Simulation summary

crystal  space group  case  theory  remark  result  measured
Pb3Sn2S5  C2/m  -  DFT-LDA  -  average volume per atom 24 Å3/atom  -
Ga5PAs2Sb2  Imm2, no. 44  -  DFT (PBE)  -  E_f -0.3 eV per atom  -
lead zirconate titanate 50/50  P4mm, no. 99  neutral Pb vacancy (VPb) (site 1 of 2), relative to the pure elements, supercell of 30 atoms  DFT (PBE)  doubtful: it includes the strain energy of another functional's geometry  defect formation energy 4.0 eV  -
(11-20)-oriented Al3B2P2As3 surface  R3m, no. 160  3.7 Å slab  DFT (PBE)  -  average nearest-neighbor distance ⟨d_NN⟩ 2.116 Å; distance between the top and bottom atomic planes of the slab 2.667 Å; minimum atomic pair distance r_min 1.922 Å  -
Zr8CN7  P-1, no. 2  S replacing N (SN) (site 2 of 4), site fraction 1/14  DFT (r2SCAN)  -  electronic density of states near the Fermi level (within about 0.4 eV) 0.290 states/eV per atom  -
CdIn2  -  (001) film, about 8 Å thick ({111} on the underlying cubic axes), with Sn for the outermost In  WC  doubtful: the k-mesh, or the interpolation on it, may be too coarse  electronic density of states near the Fermi level (within about 0.2 eV) 0.778 states/eV per atom  -
gallium orthophosphate  I-4, no. 82  -  SevenNet-l3i5 (machine-learned potential)  -  average volume per atom 16 Å3/atom  GaPO4 (P3121): volume 12.60 Å³/atom (173 K, diffraction)
tin monotelluride  R-3m, no. 166  atomically thin sheet, 1L  HSEsol  -  theoretical electronic band gap 0.8 eV  SnTe (ferroelectric distorted rock salt, 1 unit cell thick, Fm-3m): band gap 1.5 eV (few layers, film, 0.63 nm, (001) face, 4.7 K, scanning tunneling spectroscopy)
In3Al2GaP3As3  Cm, no. 8  -  revPBE  -  harmonic average of the effective mass of holes over crystal directions 0.183 m₀  -
berndtite (tin(IV) sulfide)  P-3m1, no. 164  atomically thin sheet, 1L  PBE+D3(BJ)  -  harmonic average of the effective mass of holes over crystal directions 0.461 m₀  -
CsRbY2Cd2N4  P222, no. 16  -  DFT (PBEsol)  -  harmonic average of the effective mass of holes over crystal directions 1.108 m₀; maximum phonon frequency at Γ (simulation cell) 541.6 cm^-1  -
rocksalt silver(I) chloride  -  Pb replacing Ag (PbAg), site fraction 1/16  PBE+D3(BJ)  doubtful: it includes the strain energy of another functional's geometry  substitution energy 0.0 eV  -
(11-20)-oriented Pb2TeS surface  R-3m, no. 166  8.7 Å slab  PET-OMAD-S (machine-learned potential)  -  surface formation energy 0.3 J/m²  -
beta-carborundum  -  -  DFT (PBE)  -  theoretical electronic band gap 1.4 eV  band gap 2.3 eV (β (cubic, 3C))
cubic scandium mononitride  -  -  DFT (PBE)  -  a-axis length 4.518 Å; ρ_calc 4.247 g/cm3; average nearest-neighbor distance ⟨d_NN⟩ 2.259 Å; mean nearest-neighbour (NN) distance of scandium for a coordination number of 6 2.259 Å  a = 4.502 Å (rocksalt), density 4.21 g/cm³ (cubic, theoretical density)
MnFePBr  Pmm2, no. 25  atomically thin sheet, 1L  rVV10  -  average nearest-neighbor distance ⟨d_NN⟩ 2.346 Å; thickness t measured between outermost atomic centres 3.265 Å; a-axis length 3.307 Å; cell parameter along the b axis 3.808 Å  -
(11-20)-oriented K2Ba3Sr3 surface  R3m, no. 160  7.1 Å slab  DFT (PBE)  -  electron work function 2.4 eV  -
monoclinic GaAlO3  C2/m  (100) surface, 5.8 Å film  DFT (PBEsol)  -  EA 3.8 eV  -
4H hexagonal elemental silver  -  -  PET-OMat-S (machine-learned potential)  -  average volume per atom 18 Å3/atom  volume 18.04 Å³/atom (diffraction)
Cs3HF2  Immm, no. 71  -  SevenNet-l3i5 (machine-learned potential)  -  average volume per atom 30 Å3/atom  -
Ga3Te2S  C2/m, no. 12  -  r2SCAN+D3(BJ)  -  theoretical electronic band gap 1.3 eV  -
(100)-oriented ZrOSe surface  P4/nmm, no. 129  3.6 Å slab  HSE06@PBE  -  EA 3.7 eV  -
NbSnS3Se  Cm, no. 8  -  optB88-vdW  -  theoretical electronic band gap 0.0 eV  -
Na3Y3Se2S4  P-1, no. 2  -  DFT (r2SCAN)  -  mean nearest-neighbour (NN) distance of selenium for a coordination number of 6 2.908 Å  -